DFT (PBEsol) predicts that In2Ga2Al2AsN5 (space group No. 5) has a N(E) within ~0.4 eV of EF of 0.081 states/eV per atom.
r2SCAN+rVV10 predicts that ZrSnSe4 (space group No. 44) has a volume of 26.6 A^3/atom.
PET-OMat-S (machine-learned potential) gives Ba2SbSnAs (space group P21/m) a heat of formation of -0.81 eV atom⁻¹.
TM predicts that TaNb2N3 (space group No. 155) has a volume of 10.8 A^3/atom.
PET-MAD-S 1.6 (machine-learned potential) predicts that K3Mg2F7 (space group No. 139) has an isotropic shear modulus μ (Hill approximation) of 36.47 GPa, a Hill Young's modulus EH of 91.65 GPa, a c11 of 127.2 GPa, a c12 of 32.15 GPa, a c13 of 33.23 GPa and a c33 of 113.8 GPa.
r2SCAN+D3(BJ) predicts that C10F8 (space group P21/c) (at 1.5 GPa) (remark: doubtful) has a conduction-band effective mass of 6.24 m_0.
MS0 predicts that ScTaPt4Ga2 (space group P-6m2) has a calculated energy band gap of 0.00 eV.
r2SCAN+D3(BJ) predicts that POF (space group P21) (+2.4% uniaxial strain along [001]) has a volume of 15.7 A^3/atom.
SevenNet-0 (machine-learned potential) gives Pb2NaCuS2F2 (space group No. 115) a volume of 18.6 A^3/atom.
optB88-vdW predicts that K2CdSnBr6 (space group No. 146) (remark: doubtful: it includes the strain energy of another functional's geometry) has a heat of formation of -1.47 eV atom⁻¹.
DFT (PBEsol) gives bcc In a volume of 25.8 A^3/atom. Experimentally, In (I4/mmm) has a volume of 26.02 Å³/atom (diffraction).
DFT-LDA gives SnPbMg2Se2Te2 (space group No. 156) (under biaxial strain of -3% in the (0001) plane) (remark: doubtful) a conduction-band effective mass of 0.33 m_0.